Measurements on PbS (Fm-3m) find a band gap of 0.41 eV (powder, diffuse reflectance). At the SCAN+rVV10 level, galena (lead monosulfide) shows a calculated band gap of 0.55 eV.
At the r2SCAN level, an orthorhombic Sr$_2$Pd$_2$Ga(100) slab in Immm, No. 71 (4.3 Å film) shows a mean distance to the nearest neighbour of 2.689 Å, a distance between the film's outermost nuclei of 2.663 Å and a shortest distance between two atoms of 2.387 Å.
At the rVV10 level, a neutral vacant chlorine site (VCl) (next to 2 Mg and 1 Mn) in monoclinic MgMn$_2$Cl$_6$ in C2/m, No. 12 (36-atom cell) (remark: not the ground state) shows a net spin moment of the cell of 39 μB and a largest spin moment on one atom of 4.421 μB.
According to HSE06, a neutral Yb interstitial in YbPtSb in F-43m (24-atom cell) has a density of states within about 0.4 eV of the Fermi level of 1.180 states/eV per atom.
According to PBEsol, an orthorhombic HfZr$_2$N(100) slab in Immm, No. 71 (9.9 Å film) has a density of states within about 0.2 eV of the Fermi level of 0.825 states/eV per atom.
In the lab, GeSe (Pnma) shows a volume of 22.57 Å³/atom (diffraction). At the rev-vdW-DF2 level, monoclinic GeSe (germanium(II) selenide) in C2/m, No. 12 shows a volume of 24.9 Å³ per atom.
According to PBEsol, a rhombohedral MgPb$_4$S$_2$Se$_3$(11$\bar{2}$0) slab in R3m, No. 160 (8.3 Å film) (remark: doubtful: the cells may differ in a second way, such as a distortion that only some of them made, so their differences needn't come from the stated change) has a surface energy of 0.35 J/m².
At the r2SCAN level, Rb2LiCrI6 in P-3m1 (remark: doubtful) shows a mean electron mass of 1.10 electron masses.